Computed values

B2Al2P3Sb [Cm] by GAM → directionally averaged hole effective mass (harmonic mean) 0.287 m_0
KAgZn₂F₆ [P4/mmm] by GGA-PBEsol → V/N 13.0 Å3/atom
Pd₄Tl₃ [R3̄] by HSE → enthalpy of formation -0.36 eV atom⁻¹
AgCuS2 [P21/c] by r²SCAN → R at 589 nm 47.22 %, RI at 589 nm 2.054, extinction coefficient at 589 nm 2.498, RI at 193 nm 2.035, extinction coefficient at 193 nm 1.776
TiCrAs [P6̄2m] by LAK → DOS within ~0.2 eV of EF 0.583 states/eV per atom
Cs₂SiF₆ [Fm3̄m] by r²SCAN → calculated band gap 8.13 eV
LiLa₂RuO₆ [C2/m], ε_biax = -3.6% in the (001) plane, all other strains zero by GGA-PBEsol → net magnetization 0.30 μB per atom
ScCo₂Sn [P4/mmm], ordered, space group P4/mmm, 33% unlike pairs by HSE12s (remark: doubtful: it includes the strain energy of another functional's geometry) → ΔE relative to the Fm3̄m configuration 281.4 meV/atom
Cd₃ZnSe₂Te₂ [R3m] by Stillinger-Weber (force field) (remark: without LO-TO splitting) → ω_max(Γ) 270 cm-1
Sc₂ZrTaN₄ [P2/m], uniaxially strained by +1.5% along [001] by TASK → DOS within ~0.2 eV of EF 0.256 states/eV per atom
FeCo₂Al₃ [I4/mmm], ordered, space group I4/mmm, 56% unlike pairs by HSE (remark: doubtful: it includes the strain energy of another functional's geometry) → enthalpy of formation -0.28 eV atom⁻¹
ZrO2 [P42/nmc], +1.5% shear strain between [001] and [110] by MS1 → E_strained − E_unstrained 0.147 meV/atom, stress in shear 0.258 GPa
TiTa₁₅ [Pm3̄m] by PET-OMat-S (machine-learned potential) → vL (polycrystal) 3.776 km/s, transverse wave speed cT in a polycrystalline solid 1.432 km/s, θD from the mean sound velocity 184.0 K
SiSn [I4̄], under biaxial strain of +1.6% in the (001) plane by evGW@r²SCAN → calculated smallest valence-to-conduction band gap at the same k-point 1.338 eV
rutile RuO₂, sheared by +1.5% between the [110] and [001] axes by GGA-PBEsol → calculated band gap 0.00 eV [lab value: unstrained RuO2 (P42/mnm): band gap = 0 eV (a metal, no gap)]
Na₂PtC₆N₆ [P3̄1m], under biaxial strain of +0.5% in the (0001) plane by mTASK (remark: doubtful) → directionally averaged hole effective mass (harmonic mean) 4.516 m_0
NiSi₂ [Fm3̄m], under biaxial strain of -1.5% in the (001) plane by r²SCAN (remark: without LO-TO splitting) → ω_max(Γ) 351 cm-1
Pd3Ni3GeSi5 [P4mm] by SevenNet-l3i5 (machine-learned potential) (remark: doubtful: it relaxed to a cell whose proportions differ from the given one's by over 8%) → enthalpy of formation -0.40 eV atom⁻¹
CH₇Ga₃O [P1̄] by rVV10 (remark: doubtful) → a-axis length 6.473 angstrom
ScRhGe [P-62m], -1.6% uniaxial strain along [11-20] by r²SCAN+rVV10 → DOS within ~0.2 eV of EF 0.340 states/eV per atom, E_strained − E_unstrained 2.732 meV/atom, longitudinal stress in uniaxial tension (+) or compression (−) -3.435 GPa
In₂AlBAs₄ [Amm2] by GGA-PBEsol → R at 589 nm 37.49 %, RI at 589 nm 3.902, extinction coefficient at 589 nm 0.969, RI at 193 nm 1.129, extinction coefficient at 193 nm 2.440
Ta₅W₄Ru [P4/mmm] by GGA-PBEsol → enthalpy of formation -0.17 eV atom⁻¹
WMo₂CrC₄ [Pmm2], ordered, space group Pmm2, 22% unlike pairs by LDA (remark: doubtful: it includes the strain energy of another functional's geometry) → total energy minus that of the Pmm2 configuration in which 44% of pairs are unlike 0.052 meV/atom
HfSe₃ [P2₁/m], ε_biax = -3% in the (001) plane, all other strains zero by r²SCAN (remark: doubtful: the smearing may have much effect on the result) → R at 589 nm 34.53 %, RI at 589 nm 3.365, extinction coefficient at 589 nm 1.226
InBrF [C2/m] by HSE06+D3(BJ) → calculated band gap 3.01 eV
Fe2Pd2Ni5 [C2/m], +3% biaxial strain in the (010) plane by HSE → net magnetization 1.27 μB per atom
A15 V₃Au [Pm3̄n], uniaxially strained by +1% along [001] by GGA-PBEsol → V/N 14.0 Å3/atom [lab value: unstrained V3Au (Pm-3m): volume = 15.57 Å³/atom (diffraction)]
URhSn₅ [P4/mmm] by PET-OMat-S (machine-learned potential) → Voigt–Reuss–Hill shear modulus 21.79 GPa, E_Hill 59.14 GPa, C11 98.43 GPa, C12 58.51 GPa, C13 51.07 GPa, C33 101.3 GPa
Ru2Ni6Si3Ge [Pm], +1% biaxial strain in the (100) plane by r²SCAN → first-shell Si bond distance (max.) 2.579 angstrom, strain perpendicular to the (100) plane -1.276 %
Ti₂N₂S [Cmc2₁] by r²SCAN → first-shell Ti bond distance (max.) 1.909 angstrom
MgHg₂Be₂Te₅ [I4̄m2] by PET-OMat-S (machine-learned potential) (remark: without LO-TO splitting) → ω_max(Γ) 448 cm-1
Ni8N [Fm-3m] by PBEsol+SOC → DOS within ~0.2 eV of EF 1.386 states/eV per atom, maximum site-projected spin moment 0.600 μ_B, maximum on-site orbital magnetic moment (absolute value) 0.063 μ_B